Calculated properties

wurtzite ZnS, ε_biax = -2% in the (0001) plane by DFT (PBE) -> lattice parameter a 3.769 angstrom, cell length c 6.382 angstrom, density 4.121 g cm⁻³, mean nearest-neighbour (NN) spacing 2.332 angstrom, shortest Zn–neighbor distance in the first coordination shell 2.332 angstrom, d_max from Zn to its first coordination shell 2.352 angstrom [experimental value: unstrained ZnS (hexagonal, P63mc): a = 3.82, c = 6.26 Å; unstrained ZnS (wurtzite 2H, P63mc): density = 4.09 g/cm³ (X-ray density)]
AgSbPCl [Amm2, orthorhombic], pressure: 4.5 GPa by PBE+D3(BJ) -> lattice parameter a 3.910 angstrom, b-axis length 3.726 angstrom, cell length c 21.86 angstrom, density 6.176 g cm⁻³, mean nearest-neighbour (NN) spacing 2.572 angstrom, shortest Sb–neighbor distance in the first coordination shell 2.616 angstrom
anti-CdCl2-type Cs2O, ε_biax = +1.2% in the (0001) plane by r2SCAN meta-GGA -> lattice parameter a 4.238 angstrom, cell length c 19.97 angstrom, density 4.518 g cm⁻³, mean nearest-neighbour (NN) spacing 2.864 angstrom, shortest Cs–neighbor distance in the first coordination shell 2.864 angstrom, d_max from Cs to its first coordination shell 2.864 angstrom [experimental value: unstrained Cs2O (R-3m): a = 4.256, c = 18.99 Å (X-ray powder diffraction), density = 4.65 g/cm³]
PrVSb3 [Pbcm, orthorhombic] by DFT (PBE) -> lattice parameter a 13.32 angstrom, b-axis length 6.298 angstrom, cell length c 6.071 angstrom
ScInN2 [R-3m] by DFT (PBE) -> lattice parameter a 3.272 angstrom, cell length c 31.79 angstrom, density 6.348 g cm⁻³, mean nearest-neighbour (NN) spacing 2.293 angstrom, shortest Sc–neighbor distance in the first coordination shell 2.261 angstrom, d_max from Sc to its first coordination shell 2.292 angstrom
Zn2SSe [P63mc, hexagonal] by DFT (PBE) -> lattice parameter a 3.951 angstrom, cell length c 12.94 angstrom, density 4.590 g cm⁻³, mean nearest-neighbour (NN) spacing 2.392 angstrom, minimum pair distance r_min around Zn sites 2.361 angstrom
alpha-quartz SiO2 [P3221], +3% uniaxial strain along [1-100] by DFT (PBEsol) -> lattice parameter a 5.067 angstrom, cell length c 5.436 angstrom, density 2.519 g cm⁻³, mean nearest-neighbour (NN) spacing 1.621 angstrom, shortest Si–neighbor distance in the first coordination shell 1.620 angstrom, d_max from Si to its first coordination shell 1.625 angstrom [experimental value: unstrained SiO2 (α-quartz, P3121): a = 4.91, c = 5.371 Å (polycrystal, natural mineral in ore, XRD Rietveld refinement); unstrained SiO2 (β-quartz (low-temperature, trigonal), P3121): density = 2.65 g/cm³ (298 K)]
Al7As4Sb3 [R3m, rhombohedral] by DFT (PBE) -> lattice parameter a 4.204 angstrom, cell length c 72.16 angstrom, density 3.852 g cm⁻³, mean nearest-neighbour (NN) spacing 2.535 angstrom, shortest Al–neighbor distance in the first coordination shell 2.486 angstrom, d_max from Al to its first coordination shell 2.684 angstrom
Cd6S3SeTe2 [P3m1, trigonal] by DFT (PBEsol) -> lattice parameter a 4.305 angstrom, cell length c 21.18 angstrom, density 5.395 g cm⁻³, mean nearest-neighbour (NN) spacing 2.590 angstrom
In4GaAs3Sb2 [Cm, monoclinic], ε_biax = -1.6% in the (010) plane by DFT (PBEsol) -> lattice parameter a 14.27 angstrom, b-axis length 4.423 angstrom, cell length c 10.51 angstrom, density 5.742 g cm⁻³, mean nearest-neighbour (NN) spacing 2.591 angstrom, shortest Sb–neighbor distance in the first coordination shell 2.624 angstrom
GaAlO3 [Cm, monoclinic] by DFT (PBEsol) -> lattice parameter a 12.07 angstrom, b-axis length 2.981 angstrom, cell length c 5.720 angstrom, density 4.811 g cm⁻³, mean nearest-neighbour (NN) spacing 1.826 angstrom, cell angle beta (conventional cell) 103.8 degrees
NbP [I41md, tetragonal] by DFT (PBEsol) -> lattice parameter a 3.319 angstrom, cell length c 11.29 angstrom, density 6.617 g cm⁻³, mean nearest-neighbour (NN) spacing 2.518 angstrom, shortest P–neighbor distance in the first coordination shell 2.518 angstrom, d_max from P to its first coordination shell 2.524 angstrom [experimental value: a = 3.334, c = 11.378 Å (β, NbAs type), density = 6.5 g/cm³ (tetragonal, 298 K)]
β-Si3N4, ε_[0001] = -1.5%, uniaxial by DFT (PBEsol) -> lattice parameter a 7.648 angstrom, cell length c 2.867 angstrom, density 3.207 g cm⁻³, mean nearest-neighbour (NN) spacing 1.730 angstrom, shortest Si–neighbor distance in the first coordination shell 1.730 angstrom, d_max from Si to its first coordination shell 1.740 angstrom [experimental value: unstrained Si3N4 (β, P63/m): a = 7.608, c = 2.91 Å, density = 3.2 g/cm³ (whisker)]
Fe3Ni3O8 [Imm2, orthorhombic], ε_[001] = -1.6%, uniaxial by DFT (PBEsol) (remark: doubtful) -> lattice parameter a 5.637 angstrom, b-axis length 5.789 angstrom, cell length c 8.018 angstrom, density 5.986 g cm⁻³, mean nearest-neighbour (NN) spacing 1.886 angstrom, shortest O–neighbor distance in the first coordination shell 1.852 angstrom
Co3Cu [C2/m, monoclinic] by DFT (PBE) -> lattice parameter a 8.373 angstrom, b-axis length 2.502 angstrom, cell length c 4.355 angstrom, density 8.892 g cm⁻³, mean nearest-neighbour (NN) spacing 2.477 angstrom, cell angle beta (conventional cell) 100.3 degrees
MgCdZn2O4 [P3m1, trigonal], ε_biax = +2.25% in the (0001) plane by r2SCAN meta-GGA -> lattice parameter a 3.388 angstrom, cell length c 21.22 angstrom, density 5.219 g cm⁻³, mean nearest-neighbour (NN) spacing 2.011 angstrom, shortest Cd–neighbor distance in the first coordination shell 2.148 angstrom, d_max from Cd to its first coordination shell 2.245 angstrom